DFT results

crystal & space group & system & functional & remark & result & experiment \\
\hline
CaBi2O4 & R-3m & - & HSE06+D3 & - & theoretical smallest direct band-gap energy E_g,dir 3.51 eV; mass per unit volume 6.98 g cm⁻³; E_compound − E_competing phases 106 meV atom⁻¹ & - \\
BeGeP₂ & P4̄m2 & - & DFT (r2SCAN) & - & highest principal lattice thermal conductivity (LTC) at 300 K from an r2SCAN phonon BTE calculation 96.76 W/m-K; r2SCAN isotope effect P = (κ_pure − κ_nat)/κ_nat on the lattice thermal conductivity at 300 K 34.1 % & - \\
LiMg₆CoTa₄O₁₈ & P3 & - & r2SCAN+rVV10 & - & K_0 174 GPa & - \\
PbHg₃Ti₄O₁₂ (lead mercury titanium oxide) & R3̄ & - & r2SCAN+rVV10 with the gap of HSE06, with independent particles & - & optical constant k of the film at 633 nm 0.00; film RI at 633 nm 2.67 & - \\
intermetallic Co₃PtGa₅ & R3m & - & DFT (r2SCAN) & - & heat of formation -0.29 eV per atom & - \\
Al₃Ge (aluminum germanide) & Pmma & - & DFT (r2SCAN) & - & rms Fermi velocity 9.55 10⁵ m/s; plasma frequency ω_p along a 7.65 eV; plasma frequency ω_p along b 7.55 eV; Drude plasma frequency for E ∥ c 4.48 eV & - \\
CaNd3Te4 & R-3m & - & DFT (r2SCAN) & 4f moments left out & magnetic moment 0.00 μB per atom & - \\
NaAlTe₂ (sodium aluminum telluride) & I4/mcm & - & r2SCAN+rVV10 & - & mean atomic volume 28.7 Å3/atom & - \\
intermetallic MoZn₂ (213̄0) surface & P6₃/mmc & - & DFT (r2SCAN) & - & electron work function 4.26 eV & - \\
LaIr3B2 & P6/mmm & - & revTPSS & - & mean atomic volume 13.7 Å3/atom & volume 13.82 Å³/atom (diffraction) \\
germanium ditelluride (100) surface & I4̄2d & - & DFT (r2SCAN) & - & surface energy 0.30 J m⁻² & - \\
CsFeF₆ (cesium iron fluoride) & Cmmm & (111) surface plane & r2SCAN+U & perhaps lowered by a distortion & surface energy 0.12 J m⁻² & - \\
CuGeSi3 & P-3m1 & - & SCAN & - & mass per unit volume 3.96 g cm⁻³; DOS(E_F) 0.06 per eV per atom & - \\
RbGdTi₂O₆ (rubidium gadolinium titanium oxide) & Cmc2₁ & - & hybrid DFT (HSE06) & - & theoretical band gap 4.13 eV & - \\
Zr₇NbN₈ (zirconium niobium nitride) & Fm3̄m & - & DFT (r2SCAN) & - & mass per unit volume 7.37 g cm⁻³; E_compound − E_competing phases 41 meV atom⁻¹; cohesive energy (E_coh) 7.12 eV per atom; DOS(E_F) 0.34 per eV per atom & - \\
Ho3AsSeS & C2/m & - & r2SCAN+rVV10 & - & shear modulus 57 GPa; Young's modulus E 141 GPa & - \\
BeGeN₂ & Pna2₁ & - & Boltzmann equation in r2SCAN+rVV10 & - & ratio of coherence conductivity κ_c to total lattice thermal conductivity κ_L at 300 K (BTE with the r2SCAN functional) 0.00 %; max/min LTC anisotropy at 300 K (DFT-r2SCAN + BTE) 1.06; lowest directional κ_L at 300 K (r2SCAN, phonon BTE) 69.07 W/m-K; average phonon linewidth-to-frequency ratio at 300 K from the Boltzmann transport equation with r2SCAN 0.20 %; average κ_lat (r2SCAN+vdW, 300 K) 71.6 W/m-K & - \\
LiLaMg2 & Cmcm & - & DFT (r2SCAN) & - & mass per unit volume 3.08 g cm⁻³; E_compound − E_competing phases 68 meV atom⁻¹; cohesive energy (E_coh) 2.28 eV per atom; DOS(E_F) 0.63 per eV per atom & - \\
BaCu₂SnTe₄ (barium copper tin telluride) & P3₁21 & - & r2SCAN+rVV10 & - & shear modulus 19 GPa; Young's modulus E 48 GPa & - \\
Sb₄Te₃ & R3̄m & - & r2SCAN, intrinsic part, bands filled at 300 K & - & σ_SH (r2SCAN) 701 ħ/e S/cm; σ_SH (r2SCAN, spin ∥ spin current) 109 ħ/e S/cm & - \\
BeW₆O₁₂ (beryllium tungsten oxide) & R3 & - & DFT-PBEsol & - & magnetic moment 0.00 μB per atom & - \\
Gd2O3 & R-3c & - & DFT (r2SCAN) & - & magnetic moment 0.00 μB per atom & - \\
Cu₄Ge₃O₈ & R3̄m & temperature: 600, doping: 21 & r2SCAN's bands with HSE06's correction to the gap (with spin-orbit coupling) & - & theoretical E_g with SOC (negative values indicate band overlap) 2.03 eV & - \\
WTeSe & R3m & carriers: electrons & a model fitted to full electron-phonon transport (PBEsol, on bands fitted to HSE06's, with spin-orbit coupling) & not converged & maximum n-type power factor (direction-averaged, from a model fitted to full matrix elements) 58 μW/(cm K²) & - \\
intermetallic CsAu₃ (0001) surface & P6̄2m & alt. termination & r2SCAN+rVV10 & - & surface energy 0.55 J m⁻² & - \\
Mg₂PdAgGeSb & Pmm2 & - & r2SCAN+rVV10, from the optical spectrum & - & Drude plasma frequency 5.44 eV & - \\
Cd₂In₆Sn₂AsP₉ (310) surface & C2 & - & r2SCAN+rVV10 & - & surface energy 0.87 J m⁻² & - \\
Ba₂NiTeO₆ & Fm3̄m & - & harmonic phonons (r2SCAN+U, with PBEsol+U's Born charges) & - & lowest q = 0 optical phonon wavenumber at the r2SCAN+U level (negative for an unstable mode) 127 cm-1; max. phonon frequency at q = 0 (r2SCAN+U, without NAC) 705 cm-1; lowest vibrational frequency among modes that double the unit cell (r2SCAN with Hubbard U, negative for an unstable mode) 86 cm-1; lowest phonon frequency ω_min in r2SCAN+U (negative if imaginary, otherwise set to 0) 0 cm-1; maximum phonon frequency ω_max calculated with r²SCAN+U 712 cm-1; average phonon frequency (r2SCAN+U) 305 cm-1 & Ba2NiTeO6 (R-3m): highest zone-centre phonon 752 cm⁻¹ (polycrystal, 300 K, Raman) \\
zinc-blende beryllium polonide & - & - & DFT (r2SCAN) & - & shear modulus 35 GPa; Young's modulus E 85 GPa & - \\
IrSb (iridium antimonide) & P6₃/mmc & (213̄0) surface plane & DFT (r2SCAN) & - & electron work function 4.93 eV & - \\
Cu₈GeTeS₅ & Pmn2₁ & - & DFT (r2SCAN) & - & mean atomic volume 16.7 Å3/atom & - \\
intermetallic NaSrCaAu₂ & P4₂/mnm & - & DFT (r2SCAN) & - & magnetic moment 0.00 μB per atom & - \\